First-principles data

- BaSrMn₂As₄ (space group Amm2): DFT-r2SCAN maximum atomic magnetic moment μ_max 3.97 μ_B, volume magnetization μ0M 0.00 T, energy by which FM order is favored over the best competing order -435 meV per magnetic atom
- LiAuSn (space group F-43m): DFT-r2SCAN volume per atom 21.1 Å³/atom; vs measured: LiAuSn (P63/mmc): volume = 19.01 Å³/atom (diffraction)
- NaB₂F₇ (space group P2₁2₁2): DFT-PBE formation energy per atom -2.90 eV per atom
- Y₅Pt₂In₄ (space group Pbam): DFT-r2SCAN formation energy per atom -0.95 eV per atom
- UNiSi₃ (space group Cmmm): DFT-r2SCAN density ρ 7.73 g/cm^3, energy above the lowest-energy combination of other phases 12 meV/atom, cohesive energy Ec 5.34 eV per atom, density of states at the Fermi level 0.47 per eV per atom
- triiron tetraoxide (space group I4₁/amd), double counting: following, kelvin: 600: PBEsol+DMFT at 600 K magnetic-ion contribution to the states at the poorer edge of the DMFT gap (0 if there is no gap or a wide band sets it) 71 %
- ZrMn₄Al₈ (space group I4/mmm): DFT-r2SCAN formation energy per atom -0.34 eV per atom
- lutetium orthotantalate (space group P1̄): DFT-PBEsol volume per atom 11.6 Å³/atom; vs measured: LuTaO4 (P2/c): volume = 11.92 Å³/atom (diffraction)